formula, space group, system, method, remark, atomic volume [A^3/atom], experiment
hexagonal Cu₃S₂Se, P6̄m2, -, DFT-PBE, -, 18.7, -
trigonal Mo₂TaN₃, P3̄m1, 3 GPa, DFT-PBEsol, -, 10.1, -
trigonal ordered WS₁.₇₅Se₀.₂₅, P3m1, (0001) in-plane biaxial strain of -0.5%, GFN1-xTB (tight binding), -, 17.1, -
hexagonal CuCaP, P6₃/mmc, (0001) in-plane biaxial strain of -1%, SevenNet-0 (machine-learned potential), -, 18.4, -
tetragonal PtRuW₆, P4/mmm, -, DFT-PBEsol, -, 15.3, -
orthorhombic NbZrHf₂O₈, Pmm2, (001) in-plane biaxial strain of +0.75%, DFT-PBE, -, 11.3, -
monoclinic NiFe₇, C2/m, -, EAM (force field), -, 11.5, -
trigonal Sn₂Ge₅Si₅, P3m1, -, MACE-MPA-0 (machine-learned potential), -, 23.9, -
rhombohedral HfCrCN, R3m, -, DFT-PBE, not the ground state, 10.7, -
HgZn3SeSTe2, Cm, -, Stillinger-Weber (force field), -, 26.0, -
KNaGeAs2, Ima2, -1% biaxial strain in the (001) plane, DFT-PBE, -, 28.9, -
hexagonal Co₃ScB₂, P6/mmm, (112̄0) in-plane biaxial strain of -0.75%, DFT-PBE, -, 10.1, unstrained Co3ScB2 (P6/mmm): volume 10.23 Å³/atom (diffraction)
Al3PAs2, Cmc21, +1.5% uniaxial strain along [010], rSCAN, -, 22.2, -
Ga2NP, Amm2, -, PBE+D3(BJ), -, 16.3, -
cubic NiW₂, Fm3̄m, -, r²SCAN+rVV10, -, 15.7, -
cubic NbWMgKO₆, F4̄3m, -, PET-OMat-S (machine-learned potential), -, 13.2, -
rhombohedral potassium germanium iodide (KGeI₃), R3m, -, DFT-r2SCAN, -, 43.9, -
Sr2TiMnO6, P4/mmm, at 12 GPa, DFT-PBE, not the ground state, 11.1, -
hexagonal cobalt arsenide (CoAs), P6₃/mmc, -, DFT (LDA), -, 13.0, CoAs (Cmcm): volume 13.43 Å³/atom (diffraction)
hexagonal WTiCP, P6̄m2, uniaxially strained by +1% along [0001], PET-MAD-S 1.6 (machine-learned potential), -, 12.5, -
monoclinic InAl₂YN₄, P2/m, -, PET-MAD-S 1.6 (machine-learned potential), -, 10.8, -
rhombohedral Ga₃PO₇, R3m, -, DFT-PBEsol, -, 11.1, "volume 10.98 Å³/atom (293 K, diffraction)"
tetragonal potassium hydrogen fluoride, -, -, MACE-MPA-0+D3(BJ) (machine-learned potential), -, 13.9, volume 13.68 Å³/atom (diffraction)
purple plague (AuAl₂), -, -, EAM (force field), -, 19.9, volume 18.00 Å³/atom (diffraction)
monoclinic AlLuLa₂O₆, C2/m, uniaxially strained by +0.8% along [001], DFT (LDA), -, 12.3, -
orthorhombic AuLi₂KO₂, Imm2, -, vdW-DF-C09, -, 14.8, -
tetragonal AuCs₂SbCl₆, P4/mmm, 3 GPa, PET-OMAD-S (machine-learned potential), -, 27.5, -
trigonal NbTaC, P3m1, "P3m1 ordering, 50% unlike pairs", DFT-PBEsol, -, 13.7, -
VWN2, P-3m1, -, DFT-PBE, -, 9.5, -
cubic perovskite lead hafnate, -, -, vdW-DF, -, 14.8, PbHfO3 (Pbam): volume 13.97 Å³/atom (diffraction)
HfZrTiO6, P3m1, -, MACE-MPA-0 (machine-learned potential), -, 10.6, -
Sc3BSn, Pm-3m, -, DFT-PBE, -, 20.2, volume 19.10 Å³/atom (diffraction)